Calculated properties

According to r2SCAN+rVV10, harmonic, HgCd3S4 in P-43m has a softest optical mode frequency at the Γ point (r2SCAN, negative for an unstable mode) of 31 1/cm, a highest optical phonon frequency at the Gamma point calculated with r2SCAN without LO/TO splitting of 290 1/cm, a lowest phonon frequency at cell-doubling wave vectors from r2SCAN (negative values denote imaginary modes) of 25 1/cm, a wavenumber of the largest imaginary mode at the r²SCAN level (written as negative, 0 if absent) of 0 1/cm, a maximum phonon frequency (r2SCAN) of 301 1/cm and a r2SCAN phonon frequency averaged over all modes of 169 1/cm.

According to r2SCAN, harmonic, BaTi4O9 in P4/n has a softest optical mode frequency at the Γ point (r2SCAN, negative for an unstable mode) of 68 1/cm, a highest optical phonon frequency at the Gamma point calculated with r2SCAN without LO/TO splitting of 1011 1/cm, a lowest phonon frequency at cell-doubling wave vectors from r2SCAN (negative values denote imaginary modes) of -27 1/cm, a wavenumber of the largest imaginary mode at the r²SCAN level (written as negative, 0 if absent) of -27 1/cm and a maximum phonon frequency (r2SCAN) of 1048 1/cm. In experiments on BaTi4O9 (Pmmn), the highest zone-centre phonon is 847 cm⁻¹ (polycrystal, 295 K, Raman).